DFT results

At the PBEsol+DMFT level, the SmCoGe (100) surface (space group Pnma) (3.6 Å film) shows a largest persistent d-electron local moment in the paramagnet of 0.152 μ_B and an instantaneous d-shell moment (maximum over sites) of 1.405 μ_B. According to r2SCAN meta-GGA, Ag2GeS3 (space group Imm2) has a V/N of 22.2 Å³/atom. As measured, Ag2GeS3 (Cmc21) has a volume of 22.06 Å³/atom (diffraction). According to PET-MAD-S 1.6+D3(BJ) (machine-learned potential), Mo4S5Se2Te (space group Pm) (remark: without LO-TO splitting) has a highest-frequency Γ mode without LO–TO splitting of 420 cm-1. According to DFT (PBEsol), Ba3ScNb2O9 (space group P-3m1) has a lattice parameter a of 5.781 Å and a lattice parameter c of 7.081 Å. At the r2SCAN+D3(BJ) level, a Zn_Pt center in L12 Pt3Sn (1 in 24) shows a density of electronic states g(E) within roughly 0.4 eV on either side of the Fermi level of 0.290 states/eV per atom. At the DFT-LDA level, the ZrIn3 (100) surface (space group I4/mmm) (10.6 Å film) shows a WF of 4.42 eV. At the DFT (PBEsol) level, the TiRuRhIn (110) surface (space group F-43m) (4.4 Å film) shows a density of electronic states g(E) within roughly 0.2 eV on either side of the Fermi level of 0.775 states/eV per atom. At the MEAM (force field) level, the (110) surface of Pt4Ni (space group I4/m) (4.3 Å film) shows a γ_surf of 2.41 J/m2. At the v2-sregTM level, S substituting for N in TiMoCN (space group P63mc) (1 in 8) shows a density of electronic states g(E) within roughly 0.4 eV on either side of the Fermi level of 0.551 states/eV per atom, a DOS spin polarization near EF of 1.62 %, a M_tot per cell of 6.213 μ_B and a maximum spin magnetic moment on a single atom of 0.498 μ_B. At the r2SCAN meta-GGA level, a Pt_Ni center (next to 4 Ni and 8 Zn) in FeNi4Zn3 (space group P4/mmm) (6.25% Pt) shows a density of electronic states g(E) within roughly 0.4 eV on either side of the Fermi level of 0.480 states/eV per atom, a DOS spin polarization near EF of -32.78 %, a M_tot per cell of 15.04 μ_B and a maximum spin magnetic moment on a single atom of 3.032 μ_B. According to vdW-DF3-opt2, Y6In5Ga (space group Cmmm) (remark: doubtful: it includes the strain energy of another functional's geometry) has a formation energy of -0.55 eV per atom. At the r2SCAN+rVV10 level, SrIrIn4 (space group Pmma) shows a density of electronic states g(E) within roughly 0.4 eV on either side of the Fermi level of 0.277 states/eV per atom. According to r2SCAN+SOC, a Pd_As^0 center in Pd4Cu3As (space group I4/mmm) (32-atom cell, from the pure elements) (remark: doubtful: it includes the strain energy of another functional's geometry) has an E_f of 0.22 eV. According to DFT (PBEsol), a Cu_i^0 center in Ba2Sc2O5 (space group Ima2) (36-atom cell, from the pure elements) has an E_f of 3.01 eV. At the HSE06 hybrid DFT level, Ag4Hg2Ge2PS7 (space group Imm2) (close pair) (remark: doubtful: it includes the strain energy of another functional's geometry) shows an energy of the pair relative to the two isolated defects of 0.118 eV. At the r2SCAN meta-GGA level, a V_N^0 center (next to 1 B) in Ga2BN3 (space group Imm2) (30-atom cell, from the pure elements) shows an E_f of 3.64 eV.